Simulation summary

| Formula | Space group | Case | Theory | Remark | Result | experiment |
|---|---|---|---|---|---|---|
| ilmenite-type manganese metastannate | - | - | DFT (PBEsol) | - | largest atomic spin magnetic moment 4.304 Bohr magnetons | - |
| MoNiPb2O6 | Fm-3m, #225 | - | LDA+U | - | largest atomic spin magnetic moment 1.760 Bohr magnetons | - |
| 2H-barium manganite | P6_3/mmc, #194 | AFM, alternating (0001) planes | DFT (PBEsol) | - | largest atomic spin magnetic moment 2.389 Bohr magnetons; ΔE vs. FM start -282.7 meV per Mn atom | BaMnO3 (P63/mmc): ordered moment = 1.31 μB (for Mn, 1.7 K, neutron powder diffraction) |
| CrCoAgO4 | Imma, #74 | - | PBE+U | - | largest atomic spin magnetic moment 2.720 Bohr magnetons | - |
| Rb2MnF6 (rubidium hexafluoromanganate(IV)) | Fm-3m, #225 | +1.6% (111) biaxial strain | r2SCAN meta-GGA | - | largest atomic spin magnetic moment 2.789 Bohr magnetons | - |
| PbFe3Mn4O12 | R-3 | - | r2SCAN meta-GGA | - | largest atomic spin magnetic moment 4.030 Bohr magnetons | - |
| VNbTi2O8 | Cmm2, #35 | uniaxial [010] strain of +3.6%, laterally clamped | DFT (PBE) | - | largest atomic spin magnetic moment 1.289 Bohr magnetons; strain energy 11.78 meV/atom; σ (uniaxial, tension positive) 9.313 GPa | - |
| MnRbCsH6 | F-43m, #216 | - | HSE06 hybrid DFT | - | largest atomic spin magnetic moment 2.406 Bohr magnetons | - |
| Ag2MnFeO3 | P212121 | - | PBE+U | - | largest atomic spin magnetic moment 4.550 Bohr magnetons | - |
| Ta2Mn2O7 | Fd-3m, #227 | - | HSE06 hybrid DFT | not the ground state | largest atomic spin magnetic moment 4.640 Bohr magnetons | - |
| Ni (nickel) | - | AFM, alternating (111) planes | DFT (PBE) | - | largest atomic spin magnetic moment 0.248 Bohr magnetons; ΔE relative to the ferromagnetic (FM) start 55.20 meV per Ni atom | Ni (fcc, Fm-3m): ordered moment = 0.6 μB (for Ni, 0 K, neutron diffraction) |
| Fe12Eu2As4P3 | P-6, #174 | - | PBE+U | - | largest atomic spin magnetic moment 6.700 Bohr magnetons | - |
| Mn2Ca3O7 | Cmcm, #63 | -3.6% (001) biaxial strain | DFT-LDA | - | largest atomic spin magnetic moment 2.726 Bohr magnetons | - |
| V4ScLu3O16 | C222, #21 | - | PBE+U | - | largest atomic spin magnetic moment 0.000 Bohr magnetons | - |
| TiWZr2O8 | Pm, #6 | - | DFT-LDA | - | largest atomic spin magnetic moment 0.002 Bohr magnetons | - |
| VMnLiO4 | Cmcm, #63 | - | PBE+U | - | largest atomic spin magnetic moment 4.590 Bohr magnetons | - |
| MnCdSSe | P3m1, #156 | in the ferromagnetic phase | DFT (PBE) | - | largest atomic spin magnetic moment 4.321 Bohr magnetons; shear modulus (VRH average) 15.26 GPa; polycrystalline Young's modulus (Hill) 41.65 GPa; stiffness matrix element C11 72.03 GPa; stiffness matrix element C12 42.57 GPa; stiffness matrix element C13 37.29 GPa | - |
| CrMnP2S6 | C2 | +1.5% biaxial strain in the (001) plane | DFT-LDA | - | largest atomic spin magnetic moment 3.786 Bohr magnetons | - |
| Mn4FeC2 | P1 | - | DFT (PBE) | - | largest atomic spin magnetic moment 1.970 Bohr magnetons | - |
| α-MnTe | P63/mmc | +2.4% biaxial strain in the (0001) plane, other dimensions held | DFT (PBE) | - | largest atomic spin magnetic moment 4.064 Bohr magnetons; mean in-plane stress (negative in compression) 2.357 GPa | unstrained MnTe (NiAs type, P63/mmc): ordered moment = 5 μB (for Mn) |
| MnF2 (manganese(II) fluoride) | - | two-dimensional crystal | DFT (PBE) | - | largest atomic spin magnetic moment 4.578 Bohr magnetons | - |
| Co4CaO8 | R-3m, #166 | - | DFT (PBEsol) | - | largest atomic spin magnetic moment 0.413 Bohr magnetons | - |
| VAs3O9 | Cc, #9 | - | r2SCAN meta-GGA | - | largest atomic spin magnetic moment 1.810 Bohr magnetons | - |
| Al2Gd5Sb6 | Pbam, #55 | - | PBE+U | - | largest atomic spin magnetic moment 7.060 Bohr magnetons | - |
| CoY6Br10 | P-1, #2 | uniaxial [100] strain of -3% | DFT (PBEsol) | doubtful: the cells may differ in a second way, such as a distortion that only some of them made, so their differences needn't come from the stated change | largest atomic spin magnetic moment 0.128 Bohr magnetons; strain energy 4.677 meV/atom; σ (uniaxial, tension positive) -1.036 GPa | - |
| Fe3Na4O6 | C2/m, #12 | - | r2SCAN meta-GGA | - | largest atomic spin magnetic moment 3.520 Bohr magnetons | - |
| MnTiSr2O6 | P4/mmm, #123 | uniaxial [110] strain of -1.2% | DFT (PBEsol) | not the ground state | largest atomic spin magnetic moment 2.318 Bohr magnetons; strain energy 1.538 meV/atom; σ (uniaxial, tension positive) -3.556 GPa | - |
| NiAuF4 | Cmmm, #65 | - | PBE+U | - | largest atomic spin magnetic moment 1.810 Bohr magnetons | - |
| HgMnPb2O4 | P4/mmm, #123 | - | HSE06 hybrid DFT | - | largest atomic spin magnetic moment 2.911 Bohr magnetons | - |
| ScMnLa2O6 | P4/mmm, #123 | at 3 gigapascals | DFT (PBE) | doubtful | largest atomic spin magnetic moment 3.464 Bohr magnetons | - |
| CrAgSeTe | R3m, #160 | -1.5% (0001) biaxial strain | MS2 | - | largest atomic spin magnetic moment 2.717 Bohr magnetons | - |
| CdMnTe2 | R3m, #160 | at 2 gigapascals | WC | not the ground state | largest atomic spin magnetic moment 4.125 Bohr magnetons | - |